DFT (PBE) predicts that VMoS2Se2 [P-6m2] (ε_biax = +2.4% in the (0001) plane) has a magnetic moment of 0.16 μB per atom.
DFT (PBEsol) gives BiFeO3 [R3c] (ε_biax = -0.5% in the (0001) plane) (remark: not the ground state) a density of states within about 0.2 eV of the Fermi level of 0.599 states/eV per atom, a spin polarisation near the Fermi level of -64.41 %, a largest spin moment on one atom of 2.764 μB, an energy relative to the unstrained cell of 0.600 meV/atom and a mean in-plane stress, positive in tension of -1.362 GPa. When unstrained BiFeO3 (rhombohedrally distorted perovskite, R3c) is measured, the ordered moment is 4.11 μB (single crystal, for Fe).
DFT (PBEsol) predicts that ordered Sn0.5Ge0.5O2 [I4_1/a] has a lowest optical phonon at the zone centre (negative if imaginary) of 111.8 cm⁻¹.
DFT (PBE) predicts that CaZn3O4 [Cm] has a mean distance from the Ca site to its 4 nearest neighbours of 2.193 Å.
GFN1-xTB (tight binding) predicts that Ga3P2As [P3m1] (ε_biax = -1.6% in the (0001) plane) has a volume of 22.4 Å³ per atom.
DFT (PBEsol) predicts that CrSi2 [P6422] (+1.2% uniaxial strain along [0001]) has a hole mass (harmonic mean over directions) of 1.070 m_e, an energy relative to the unstrained cell of 1.964 meV/atom and a uniaxial stress, positive in tension of 4.464 GPa. In experiments on unstrained CrSi2 (C40, P6222), the hole mass is 3.2 m_e (density-of-states).
r2SCAN meta-GGA gives Cd2AsH [P4/mmm] a density of states within about 0.2 eV of the Fermi level of 0.183 states/eV per atom, a mean Fermi velocity of 8.149 10⁵ m/s, a shear modulus (Hill average) of 11.89 GPa, a Young's modulus (Hill average) of 33.70 GPa, an elastic constant C11 of 82.43 GPa and an elastic constant C12 of 79.19 GPa.
DFT (PBE) predicts that Ce2ZrO6 [Immm] (+1.5% biaxial strain in the (100) plane) has a calculated band gap of 1.85 eV.
DFT (PBE) gives Fe2RhCo [Cmmm] (ε_biax = +0.5% in the (100) plane) a density of states within about 0.2 eV of the Fermi level of 0.825 states/eV per atom, a spin polarisation near the Fermi level of -67.11 % and a largest spin moment on one atom of 3.011 μB.
optB86b-vdW gives TiTaNbC3 [P3m1] a density of states within about 0.2 eV of the Fermi level of 0.317 states/eV per atom.
r²SCAN+rVV10 gives B2 HfPt a density of states within about 0.2 eV of the Fermi level of 0.717 states/eV per atom and a mean Fermi velocity of 6.790 10⁵ m/s.
DFT-LDA gives Hg2ZnS3 [C2] a calculated smallest direct gap of 1.268 eV.